crystal & space group & case & functional & volume [Å³/atom] & measured \\
\hline
MnPt₀.₅Ir₀.₅ & P4/mmm & random alloy & r2SCAN & 14.2 & - \\
Sc0.5Zr0.5Al3 & Pm-3m & random alloy & r2SCAN & 17.0 & - \\
MoS0.486Se1.514 & R3m & random alloy & r²SCAN+rVV10 & 20.1 & - \\
Zn0.75Mg0.25GeAs2 & I-42d & random alloy & r2SCAN & 23.1 & - \\
SnTe0.5As0.5 & Fm-3m & random alloy & r²SCAN+rVV10 & 27.5 & - \\
MoSe₁.₂₇₃Te₀.₇₂₇ & R3m & random alloy & r²SCAN+rVV10 & 22.8 & - \\
BaAu2Bi4 & Cmmm & - & r²SCAN+rVV10 & 29.6 & - \\
Cd₀.₉₃₈Fe₀.₀₆₂Se & P6₃mc & random alloy & r²SCAN+rVV10 & 28.0 & - \\
Sr₆NbO₈ & Fm3̄m & - & r2SCAN & 17.2 & - \\
G-lanthanum pyrosilicate & P2₁/c & - & r2SCAN & 14.3 & La2Si2O7 (P-1): volume 13.17 Å³/atom (diffraction) \\
UFeSi & Pnma & - & r2SCAN & 16.6 & volume 16.23 Å³/atom (diffraction) \\
CoVSe₄ & Cm & - & r²SCAN+rVV10 & 19.3 & - \\
CrRhTe₄ & P2/m & - & r²SCAN+rVV10 & 25.0 & - \\
GdTa₀.₇₅Nb₀.₂₅O₄ & C2/c & random alloy & r2SCAN & 12.7 & - \\
ZnGe0.25Si0.75P2 & I-42d & random alloy & r2SCAN & 19.1 & - \\
Mg₂V₃O₈ & C2/m & - & r²SCAN+U & 10.5 & - \\